First-principles data

According to r2SCAN meta-GGA, EuTh2MgP4 (europium thorium magnesium phosphide) (space group R-3m, #166) has a cell volume per atom of 24.5 A^3/atom.

At the r²SCAN+rVV10 level, Cs2GeBrF5 (space group I4mm) shows a cell volume per atom of 21.2 A^3/atom.

According to r²SCAN+U, FeRuF6 (iron ruthenium fluoride) (space group R-3, #148) has a cell volume per atom of 12.4 A^3/atom.

According to HSE06 hybrid DFT, ordered Mg1.5Zn1.5N2 (space group I213, #199) has a cell volume per atom of 11.8 A^3/atom.

At the r2SCAN meta-GGA level, SrAgAs (strontium silver arsenide) (space group P63/mmc, #194) shows a cell volume per atom of 24.9 A^3/atom. In experiments on it, the volume is 24.55 Å³/atom (diffraction).

According to r2SCAN meta-GGA, KNaPd (space group P63/mmc) has a cell volume per atom of 27.3 A^3/atom.

According to DFT (PBE), Sc2Fe4Co7 intermetallic (space group R-3m, #166) has a cell volume per atom of 12.6 A^3/atom.

At the rev-vdW-DF2 level, Pt3TeBr4Cl2 (space group Pm, #6) shows a cell volume per atom of 27.7 A^3/atom.

According to r2SCAN meta-GGA, KAuPb (space group P63/mmc) has a cell volume per atom of 29.3 A^3/atom.

At the r²SCANh level, Ba3MgTi2O8 (space group P-3m1) shows a cell volume per atom of 15.4 A^3/atom.

At the DFT (PBE) level, HoAu3 intermetallic (space group Pm-3m, #221) shows a cell volume per atom of 20.4 A^3/atom. In the lab, HoAu3 (Pmmn) shows a volume of 19.13 Å³/atom (diffraction).

According to r²SCAN+rVV10, K3Ag2AuBi2 intermetallic (space group C2/m, #12) has a cell volume per atom of 30.6 A^3/atom.